Calculated properties

crystal & space group & experiment & theory & remark & result \\
\hline
TaMoO2(PO4)2 & P4/n, tetragonal & - & DFT-r2SCAN & the magnetic order is undecided & maximum magnetic moment on an individual atom 0.42 Bohr magnetons; volume magnetization μ0M 0.07 T; energy of the lowest non-ferromagnetic order relative to the ferromagnetic state 0.0 meV per magnetic atom \\
ScCoNi & P3m1, trigonal & - & DFT-r2SCAN & the magnetic order is undecided & maximum magnetic moment on an individual atom 1.67 Bohr magnetons; volume magnetization μ0M 0.38 T; absolute spin polarisation at the Fermi level 36 %; energy of the lowest non-ferromagnetic order relative to the ferromagnetic state 4 meV per magnetic atom \\
Ni3OsIr2Pt2 & P4/mmm & - & DFT-r2SCAN & the magnetic order is undecided & maximum magnetic moment on an individual atom 0.98 Bohr magnetons; volume magnetization μ0M 0.37 T; absolute spin polarisation at the Fermi level 41 %; energy of the lowest non-ferromagnetic order relative to the ferromagnetic state 4 meV per magnetic atom \\
Mn2FeNbO6 & R3 & - & r2SCAN+U & - & maximum magnetic moment on an individual atom 4.18 Bohr magnetons; volume magnetization μ0M 0.00 T; energy of the lowest non-ferromagnetic order relative to the ferromagnetic state -70 meV per magnetic atom \\
LaZrSi & P4/nmm, tetragonal & - & DFT-r2SCAN & - & maximum magnetic moment on an individual atom 0.20 Bohr magnetons; volume magnetization μ0M 0.05 T; absolute spin polarisation at the Fermi level 10 % \\
GdO(OH) & P21/m & - & DFT-r2SCAN & - & maximum magnetic moment on an individual atom 6.86 Bohr magnetons; volume magnetization μ0M 0.00 T; energy of the lowest non-ferromagnetic order relative to the ferromagnetic state -5 meV per magnetic atom \\
EuCd2P2 & P-3m1 & saturation moment per atom 1.38 μB (trigonal CaAl2Si2-type, 1.8 K, magnetometry) & DFT-r2SCAN & the magnetic order is undecided & maximum magnetic moment on an individual atom 6.83 Bohr magnetons; volume magnetization μ0M 0.70 T; absolute spin polarisation at the Fermi level 99 %; energy of the lowest non-ferromagnetic order relative to the ferromagnetic state 2 meV per magnetic atom \\
Gd4Ir3Pd & Im-3m & - & DFT-r2SCAN & - & maximum magnetic moment on an individual atom 7.09 Bohr magnetons; volume magnetization μ0M 1.96 T; absolute spin polarisation at the Fermi level 9 %; energy of the lowest non-ferromagnetic order relative to the ferromagnetic state 24 meV per magnetic atom \\
ZrTi2Ga & Cmcm & - & DFT-r2SCAN & - & maximum magnetic moment on an individual atom 0.55 Bohr magnetons; volume magnetization μ0M 0.00 T; absolute spin polarisation at the Fermi level 0.0 %; energy of the lowest non-ferromagnetic order relative to the ferromagnetic state -5 meV per magnetic atom \\
LaCrSe3 & Pnma, orthorhombic & - & r2SCAN+rVV10 & - & maximum magnetic moment on an individual atom 2.89 Bohr magnetons; volume magnetization μ0M 0.00 T; energy of the lowest non-ferromagnetic order relative to the ferromagnetic state -3 meV per magnetic atom \\
PuMgNi & Cmcm, orthorhombic & - & DFT-r2SCAN & the magnetic order is undecided & maximum magnetic moment on an individual atom 4.75 Bohr magnetons; volume magnetization μ0M 0.98 T; absolute spin polarisation at the Fermi level 55 %; energy of the lowest non-ferromagnetic order relative to the ferromagnetic state 0.0 meV per magnetic atom \\
Ru4SiP & Pmn21, orthorhombic & - & DFT-r2SCAN & the magnetic order is undecided & maximum magnetic moment on an individual atom 0.16 Bohr magnetons; volume magnetization μ0M 0.05 T; absolute spin polarisation at the Fermi level 5 %; energy of the lowest non-ferromagnetic order relative to the ferromagnetic state 1 meV per magnetic atom \\
VNiPt7 & P312, trigonal & - & DFT-r2SCAN & - & maximum magnetic moment on an individual atom 1.39 Bohr magnetons; volume magnetization μ0M 0.04 T; absolute spin polarisation at the Fermi level 48 % \\
Ti4Ni2P5 & R-3m, rhombohedral & - & DFT-r2SCAN & the magnetic order is undecided & maximum magnetic moment on an individual atom 0.28 Bohr magnetons; volume magnetization μ0M 0.05 T; absolute spin polarisation at the Fermi level 37 %; energy of the lowest non-ferromagnetic order relative to the ferromagnetic state 0.0 meV per magnetic atom \\
La2Sb & I4/mmm, tetragonal & - & DFT-r2SCAN & - & maximum magnetic moment on an individual atom 0.18 Bohr magnetons; volume magnetization μ0M 0.06 T; absolute spin polarisation at the Fermi level 21 %; energy of the lowest non-ferromagnetic order relative to the ferromagnetic state 23 meV per magnetic atom \\
PrCo4B4 & P42/n, tetragonal & - & DFT-r2SCAN & 4f moments left out; the magnetic order is undecided & maximum magnetic moment on an individual atom 0.22 Bohr magnetons; volume magnetization μ0M 0.00 T; absolute spin polarisation at the Fermi level 0.0 %; energy of the lowest non-ferromagnetic order relative to the ferromagnetic state 0.0 meV per magnetic atom \\
Ru2TiSb & I4/mmm & - & r2SCAN+rVV10 & - & maximum magnetic moment on an individual atom 0.47 Bohr magnetons; volume magnetization μ0M 0.19 T; absolute spin polarisation at the Fermi level 88 %; energy of the lowest non-ferromagnetic order relative to the ferromagnetic state 2 meV per magnetic atom \\
Ag2NiO2 & C2/m, monoclinic & - & DFT-r2SCAN & the magnetic order is undecided & maximum magnetic moment on an individual atom 0.87 Bohr magnetons; volume magnetization μ0M 0.18 T; absolute spin polarisation at the Fermi level 75 %; energy of the lowest non-ferromagnetic order relative to the ferromagnetic state 1 meV per magnetic atom \\
BaAl3 & I-4m2, tetragonal & - & DFT-r2SCAN & the magnetic order is undecided & maximum magnetic moment on an individual atom 0.06 Bohr magnetons; volume magnetization μ0M 0.03 T; absolute spin polarisation at the Fermi level 3 % \\
EuBeAsF & R-3m, rhombohedral & - & DFT-r2SCAN & - & maximum magnetic moment on an individual atom 6.69 Bohr magnetons; volume magnetization μ0M 1.16 T; energy of the lowest non-ferromagnetic order relative to the ferromagnetic state 1 meV per magnetic atom \\
CeZr3Sb & P4/nmm, tetragonal & - & r2SCAN+rVV10 & the magnetic order is undecided & maximum magnetic moment on an individual atom 1.26 Bohr magnetons; volume magnetization μ0M 0.00 T; absolute spin polarisation at the Fermi level 0.0 %; energy of the lowest non-ferromagnetic order relative to the ferromagnetic state -1 meV per magnetic atom \\
BaGd3Pt4 & Pmmn & - & DFT-r2SCAN & the magnetic order is undecided & maximum magnetic moment on an individual atom 7.10 Bohr magnetons; volume magnetization μ0M 1.31 T; absolute spin polarisation at the Fermi level 5 %; energy of the lowest non-ferromagnetic order relative to the ferromagnetic state 4 meV per magnetic atom \\
RaRh2 & Fd-3m, cubic & - & DFT-r2SCAN & the magnetic order is undecided & maximum magnetic moment on an individual atom 0.22 Bohr magnetons; volume magnetization μ0M 0.08 T; absolute spin polarisation at the Fermi level 36 %; energy of the lowest non-ferromagnetic order relative to the ferromagnetic state 5 meV per magnetic atom \\
Eu2O2I & P-3m1 & - & DFT-r2SCAN & the magnetic order is undecided & maximum magnetic moment on an individual atom 6.31 Bohr magnetons; volume magnetization μ0M 1.38 T; absolute spin polarisation at the Fermi level 100 %; energy of the lowest non-ferromagnetic order relative to the ferromagnetic state 2 meV per magnetic atom \\